[DFT (LDA)] germanium monophosphide (GeP) (C2/m), sheet, 1-layer: computed bandgap = 1.62 eV [measured: bulk GeP (C2/m): band gap = 0.9 eV]
[DFT-PBE] stannic sulfide (SnS2) (I-42d), (110) surface plane, 10.9 Å thick: ionization potential = 6.57 eV [measured: SnS2 (P-3m1): ionisation energy = 6.44 eV (single crystal, 300 K, slight surface contamination, possible band bending, XPS)]
[HSE03] Al3AsPSb (P3m1): computed largest spacing between adjacent energy levels near the Fermi level = 0.986 eV, computed E_LUMO − E_HOMO = 0.986 eV
[PET-OMAD-S (machine-learned potential)] rock-salt columbium carbide (Fm-3m): formation energy from the elements = -0.63 eV atom⁻¹ [measured: formation enthalpy = -138.2 kJ/mol (NaCl type)]
[MACE-MPA-0 (machine-learned potential)] GeSi2 (C2/m): average volume per atom = 21.4 Å^3/atom
[DFT-PBEsol] In2Ga3AlAs6 (Cm): average volume per atom = 24.4 Å^3/atom
[hybrid DFT (HSE06)] Br6Mg2V (P-31m), Se at the Br position, 16.7% Se substitution: computed E_LUMO − E_HOMO = 1.653 eV, total spin moment per cell = 2 μB, max. atomic spin moment ms = 2.393 μB
[DFT-PBEsol] cadmium monosulfide (CdS) (P63/mmc), (10-10) surface plane, 6.6 Å thick: γ_surf = 0.50 J/m2
[rVV10] GeS2Sn (Pmc21), sheet, 2 layers thick: cleaving energy = 0.59 J/m2
[DFT (LDA)] GeMgO2 (Pnma), (001) surface plane, 5.0 Å thick: computed bandgap = 2.90 eV
[DFT-PBE] elemental manganese (Mn) (Im-3m) (remark: doubtful): N(E) within ~0.4 eV of EF = 1.968 states/eV per atom
[DFT-PBE] Nb3Mo4 (C2/m), (100) surface, 10.1 Å film: mean NN distance = 2.678 Å, film thickness (nucleus to nucleus) = 8.904 Å, separation of the closest pair of atoms = 2.615 Å